| crystal | symmetry | case | observed | theory | remark | cell volume per atom [Å³/atom] |
|---|---|---|---|---|---|---|
| Rb2CuSbCl6 | P-3m1 | at 4.5 GPa | - | MACE-MPA-0 (machine-learned potential) | - | 24.7 |
| SnSc2S2Te2 | I-4m2, tetragonal | - | - | PET-MAD-S 1.6 (machine-learned potential) | - | 26.4 |
| TaMo2 | I4/mmm, tetragonal | - | - | DFT (PBE) | - | 16.5 |
| Cr2W3N5 | P-6m2, hexagonal | - | - | PET-OMat-S (machine-learned potential) | - | 9.7 |
| Ag2PbGeTe4 | Ama2, orthorhombic | - | - | DFT (PBEsol) | - | 29.8 |
| AuSn2Sb2 | Aea2, orthorhombic | - | - | SevenNet-0 (machine-learned potential) | - | 26.9 |
| beta-GaS | - | +3% equibiaxial strain in (0001) | unstrained GaS (P63/mmc): volume 21.57 Å³/atom (diffraction) | vdW-DF-C09 | - | 22.5 |
| Na4ZnPAs | R3m, rhombohedral | - | - | MACE-MPA-0 (machine-learned potential) | - | 26.0 |
| In3PAsSb | Imm2, orthorhombic | +0.75% equibiaxial strain in (001) | - | PBEsol+D3 | - | 29.2 |
| Sn2ZnO3 | C2/m, monoclinic | - | - | SevenNet-l3i5 (machine-learned potential) | - | 18.0 |
| Cu2PbSnSe4 | I-4 | - | - | DFT (PBE) | - | 27.6 |
| PdNi3Si4 | Pm, monoclinic | +2% equibiaxial strain in (100) | - | GFN1-xTB (tight binding) | doubtful: it relaxed to a cell whose proportions differ from the given one's by over 8% | 14.7 |